DFT results

DFT (r2SCAN) predicts that RbTiBr$_3$ (space group No. 194) (remark: doubtful: the k-mesh, or the interpolation on it, may be too coarse) has a maximum local spin moment of 1.103 Bohr magnetons.
DFT (LDA) predicts that C$_4$H$_{12}$Br$_4$FeP (space group No. 216) has a maximum local spin moment of 3.564 Bohr magnetons.
HSEsol predicts that Fe$_3$Co$_6$Ni$_2$Pd$_4$ (space group No. 8) (Cm order with 33% unlike pairs) has a maximum local spin moment of 3.288 Bohr magnetons.
hybrid DFT (HSE06) predicts that RbFeO6I (space group P312) (at 10 GPa) has a maximum local spin moment of 1.902 Bohr magnetons.
WC predicts that MnAlSn (space group No. 129) (spins up-down-up-down) has a maximum local spin moment of 2.334 Bohr magnetons and an energy relative to the ferromagnetically initialized state of 149.4 meV per Mn atom.
N12 gives CaTiBr5 (space group C2/c) a maximum local spin moment of 0.871 Bohr magnetons.
DFT (PBEsol) predicts that Fe$_2$InGa$_3$Se$_8$ (space group No. 5) (spins alternating (001) planes) has a maximum local spin moment of 3.032 Bohr magnetons and an energy difference E − E(FM start) of 4.27 meV per Fe atom.
TASK predicts that rutile manganese dioxide (-0.75% biaxial strain in the (001) plane) has a maximum local spin moment of 2.939 Bohr magnetons. In experiments on unstrained MnO2 (rutile, P42/mnm), the ordered moment is 2.34 μB (for Mn, neutron scattering).